{"formula": "wurtzite AlAs", "sg": "P63mc", "xc": "GGA-PBEsol", "single-crystal elastic constant C33 [GPa]": 146.6, "single-crystal elastic constant C44 [GPa]": 30.85, "ν_VRH": 0.277, "theoretical Vickers hardness (H_v, empirical model) [GPa]": 5.717, "polycrystalline longitudinal sound velocity [km/s]": 5.772, "transverse sound velocity v_t of the polycrystalline aggregate [km/s]": 3.205, "experiment": "AlAs (F-43m): Poisson's ratio = 0.27, Knoop hardness = 5 GPa, longitudinal speed of sound = 5.7 km/s (approximate, derived from GaAs/AlAs superlattice line frequencies with elastic model, along growth axis, Raman folded acoustic phonons)"}
{"formula": "Bi2Te3", "case": "2D form, +2.25% biaxial strain in its plane", "xc": "GGA-PBE", "remark": "without LO-TO splitting", "highest optical phonon frequency at Γ [1/cm]": 134}
{"formula": "SnSiGe2", "sg": "No. 6", "case": "-1% uniaxial strain along [001]", "xc": "GGA-PBEsol", "lattice parameter a [Å]": 7.161, "lattice constant b [Å]": 4.123, "c [Å]": 9.958, "density [g/cm3]": 4.949, "mean NN distance [Å]": 2.455, "shortest bond length from Sn to its first coordination sphere [Å]": 2.593}
{"formula": "stannite Cu2MnSnS4", "case": "+0.75% biaxial strain in the (001) plane", "xc": "GGA-PBEsol", "mean atomic volume [Å3/atom]": 20}
{"formula": "PtCoSi", "sg": "No. 216", "xc": "GGA-PBE", "lowest q = 0 optical phonon frequency ν_opt (minus sign if imaginary) [1/cm]": 222.7}
{"formula": "CoNi2Cu", "sg": "No. 119", "xc": "PET-OMat-S (machine-learned potential)", "bulk modulus [GPa]": 184}
{"formula": "4H-SiC", "sg": "No. 186", "xc": "HSE06+D3(BJ)", "theoretical bandgap energy [eV]": 3.2, "experiment": "band gap = 3.26 eV (4H, 300 K)"}
{"formula": "CdSb", "sg": "No. 216", "xc": "GGA-PBE", "theoretical bandgap energy [eV]": 0.0, "experiment": "CdSb (Pbca): band gap = 0.45 eV (298 K)"}
{"formula": "cubic perovskite PbZrO3", "xc": "GGA-PBE", "conduction-band effective mass [m_0]": 0.28}
{"formula": "BaSrHfTiO6", "sg": "P4/nmm", "xc": "GGA-PBEsol", "remark": "doubtful", "conduction-band effective mass [m_0]": 0.65}
{"formula": "Zn3Sb2O8", "sg": "No. 15", "xc": "GGA-PBEsol", "conduction-band effective mass [m_0]": 0.29}
{"formula": "VReS3Se", "sg": "No. 156", "xc": "PBE+D3(BJ)", "density [g/cm3]": 6.751, "mean NN distance [Å]": 2.382, "lattice parameter a [Å]": 3.170, "c [Å]": 23.30, "average distance from the V site to its 6 nearest neighbors [Å]": 2.366}
{"formula": "Pb2SSe", "sg": "P3m1", "xc": "PET-OMAD-S (machine-learned potential)", "single-crystal elastic constant C11 [GPa]": 47.34, "single-crystal elastic constant C12 [GPa]": 55.54, "single-crystal elastic constant C13 [GPa]": 6.99, "single-crystal elastic constant C33 [GPa]": 84.03, "single-crystal elastic constant C44 [GPa]": 12.66}
{"formula": "YAl2N3", "sg": "No. 15", "xc": "r²SCAN", "m_h* (harmonic average over directions) [m_0]": 0.538}
{"formula": "Sr2RuSnO6", "sg": "I4/m", "case": "+0.8% biaxial strain in the (001) plane", "xc": "GGA-PBEsol", "ε_⊥ (normal to the (001) plane) [%]": -0.559}
{"formula": "MgSiO3", "sg": "No. 161", "case": "+2.4% biaxial strain in the (0001) plane", "xc": "r²SCAN", "conduction-band effective mass [m_0]": 0.41}
{"formula": "Ba2NbRuO6", "sg": "No. 225", "xc": "r²SCAN", "density of states N(E) averaged over approximately E_F ± 0.2 eV [states/eV per atom]": 0.321, "spin polarisation in the vicinity of the Fermi level [%]": -99.90, "largest local spin magnetic moment μ_spin [μ_B]": 0.818}
{"formula": "GeVFeO4", "sg": "No. 19", "xc": "r²SCAN", "net magnetization [Bohr magnetons per atom]": 0.0}
{"formula": "NaLiS2", "sg": "No. 194", "case": "-3% biaxial strain in the (0001) plane", "xc": "revTPSS", "mean atomic volume [Å3/atom]": 19}
{"formula": "AlGa2P2As", "sg": "No. 44", "xc": "PET-OMAD-S (machine-learned potential)", "formation energy per atom [eV per atom]": -0.4}
{"formula": "WMoS3Te", "sg": "P3m1", "case": "+1.5% biaxial strain in the (0001) plane", "xc": "PBE+D3(BJ)", "remark": "without LO-TO splitting", "highest optical phonon frequency at Γ [1/cm]": 441}
{"formula": "V5P4Br4", "sg": "No. 8", "case": "+2% biaxial strain in the (001) plane", "xc": "GGA-PBE", "first-shell P bond distance (max.) [Å]": 2.617, "ε_⊥ (normal to the (001) plane) [%]": -0.792}
{"formula": "Ag3IBr2", "sg": "No. 164", "xc": "r²SCAN", "theoretical lowest direct bandgap [eV]": 1.369}
{"formula": "B2NP", "sg": "No. 156", "case": "+2% biaxial strain in the (11-20) plane", "xc": "HSE06@PBE", "theoretical bandgap energy [eV]": 1.2}
{"formula": "Ga5InAs6", "sg": "P3m1", "xc": "GFN1-xTB (tight binding)", "lowest q = 0 optical phonon frequency ν_opt (minus sign if imaginary) [1/cm]": 22.28}
{"formula": "TiZrN2", "sg": "No. 123", "xc": "rev-vdW-DF2", "density of states N(E) averaged over approximately E_F ± 0.2 eV [states/eV per atom]": 0.415, "mean Fermi speed [10⁵ m/s]": 7.308}
{"formula": "HfTiSi4", "sg": "No. 38", "case": "+0.75% uniaxial strain along [100]", "xc": "GGA-PBEsol", "density of states N(E) averaged over approximately E_F ± 0.2 eV [states/eV per atom]": 0.234, "strain energy [meV atom⁻¹]": 0.554, "uniaxial stress σ (positive in tension) [GPa]": 1.875}
{"formula": "Ga2PSb", "sg": "No. 115", "case": "P-4m2 order with 50% unlike pairs", "xc": "SevenNet-0 (machine-learned potential)", "energy relative to the P-4m2 ordering with 33% unlike pairs [meV atom⁻¹]": 3.184}
{"formula": "NiCoSi4", "sg": "No. 123", "xc": "GGA-PBEsol", "density [g/cm3]": 5.035, "mean NN distance [Å]": 2.300, "lattice parameter a [Å]": 3.765, "c [Å]": 5.350, "average distance from the Ni site to its 8 nearest neighbors [Å]": 2.323}
{"formula": "Co3Fe2Ni", "sg": "No. 25", "xc": "GGA-PBEsol", "formation energy per atom [eV per atom]": 0.0}
{"formula": "TaW3S7Se", "sg": "No. 156", "case": "+3% biaxial strain in the (0001) plane", "xc": "rev-vdW-DF2", "mean atomic volume [Å3/atom]": 20}
{"formula": "La2Pt3Pd3", "sg": "No. 115", "xc": "LDA", "mean atomic volume [Å3/atom]": 18}